DFT results

r2SCAN gives orthorhombic perovskite CuSeO3 a magnetization M of 0.20 Bohr magnetons per atom. In experiments on it, the saturation moment per atom is 0.16 μB (powder, SQUID magnetometry in 1 T).

r2SCAN+rVV10 predicts that Ba2RhSn in R3m has a magnetization M of 0.00 Bohr magnetons per atom.

r2SCAN+rVV10 predicts that La3As2 in R-3m has a magnetization M of 0.00 Bohr magnetons per atom.

r2SCAN gives Ca3CuIrO6 in C2/c a magnetization M of 0.00 Bohr magnetons per atom.

r2SCAN gives Sr5Ir3O12 in P-62m a magnetization M of 0.08 Bohr magnetons per atom.

r2SCAN predicts that CsCl-type CoGa has a magnetization M of 0.00 Bohr magnetons per atom.

r2SCAN+rVV10 gives CrPSe3 in P21/m a magnetization M of 0.60 Bohr magnetons per atom.

r2SCAN predicts that CrTa2O6 in P42/mnm has a magnetization M of 0.00 Bohr magnetons per atom.

r2SCAN predicts that UAsP in P4/nmm has a magnetization M of 0.00 Bohr magnetons per atom.

r2SCAN predicts that Fe6Ge2Si in P-62m has a magnetization M of 1.46 Bohr magnetons per atom.

r2SCAN+rVV10 predicts that Y5Fe2Te2 in Cmcm has a magnetization M of 0.00 Bohr magnetons per atom.

r2SCAN+rVV10 gives CdNpO2(TeO3)2 in C2/m a magnetization M of 0.00 Bohr magnetons per atom.

r2SCAN predicts that MgCo6P4 in P-6m2 has a magnetization M of 0.18 Bohr magnetons per atom.

r2SCAN+rVV10 predicts that C16H17CuNO4S in P-1 has a magnetization M of 0.00 Bohr magnetons per atom.

r2SCAN+rVV10 predicts that BiCrS2 in P21/m has a magnetization M of 0.00 Bohr magnetons per atom.

r2SCAN+rVV10 predicts that Ba2AgAl in R3m has a magnetization M of 0.05 Bohr magnetons per atom.

r2SCAN+rVV10 gives MnTc2O8 in C2/m a magnetization M of 0.00 Bohr magnetons per atom.

r2SCAN gives Gd2CuO4 in Cmce a magnetization M of 0.00 Bohr magnetons per atom.

r2SCAN gives Ca3CoIrO6 in R-3c a magnetization M of 0.00 Bohr magnetons per atom.

r2SCAN+U gives Sr4Mn3O10 in Cmce a magnetization M of 0.00 Bohr magnetons per atom.

r2SCAN gives LaCo4Zn in P-6m2 a magnetization M of 0.90 Bohr magnetons per atom.

r2SCAN+U gives rock salt MnO a magnetization M of 0.00 Bohr magnetons per atom.

r2SCAN+U gives BiNi2BP2O10 in P21/m a magnetization M of 0.00 Bohr magnetons per atom.

r2SCAN+rVV10 predicts that BaCoSn in P4/nmm has a magnetization M of 0.00 Bohr magnetons per atom.

r2SCAN predicts that AgRhF6 in P-1 has a magnetization M of 0.25 Bohr magnetons per atom.

r2SCAN+U gives 2H-CuCrO2 a magnetization M of 0.00 Bohr magnetons per atom.

r2SCAN+U predicts that Mn2TiO4 in P4322 has a magnetization M of 0.00 Bohr magnetons per atom. As measured, Mn2TiO4 (spinel, Fd-3m) has a saturation moment per atom of 0.0643 μB.

r2SCAN+rVV10 gives PuTeCl in P21/m a magnetization M of 0.00 Bohr magnetons per atom.

r2SCAN gives SrLaO2(O2) in Cm a magnetization M of 0.17 Bohr magnetons per atom.

r2SCAN predicts that La7GdO12 in I212121 has a magnetization M of 0.35 Bohr magnetons per atom.

r2SCAN gives MnCo2 in Cmcm a magnetization M of 2.35 Bohr magnetons per atom.

r2SCAN gives orthorhombic CoP a magnetization M of 0.14 Bohr magnetons per atom.